Simulation summary

tetragonal Cs2HgSe2 (I4/mmm) was studied in HSE06, where its calculated smallest direct gap equals 2.723 eV. Measurements on Cs2HgSe2 (Pbam) find an optical gap of 3.0 eV (at an unstated temperature, by diffuse reflectance, on a powder). Within r2SCAN0, HfSiO4 (P-421m) is found to have a calculated smallest direct gap of 5.946 eV. Within HSE06+D3(BJ), trigonal ordered GaTe0.75Se0.25 (P3m1) is found to have a calculated smallest direct gap of 0.982 eV. Within DD-r2SCANH, orthorhombic SrYCuSe3 (Cmcm) is found to have a calculated smallest direct gap of 2.514 eV. rhombohedral MgSiSe3 (R-3) was studied in LDA, where its calculated smallest direct gap equals 0.990 eV. tetragonal NaO (P4_2/mnm) was studied in DD-RSH-CAM, where its calculated smallest direct gap equals 7.008 eV and its median energy of the optical transitions equals 13.47 eV. rock-salt ZnO (Fm-3m) (-1.5% uniaxial strain along [001]) was studied in DD-RSH-CAM, where its calculated smallest direct gap equals 4.625 eV. Experiment gives unstrained ZnO (P63mc) a band gap of 3.2 eV (300 K). Within HSE06, monoclinic ordered Cs1.5Rb0.5AgBi (Pm) is found to have a calculated smallest direct gap of 1.229 eV.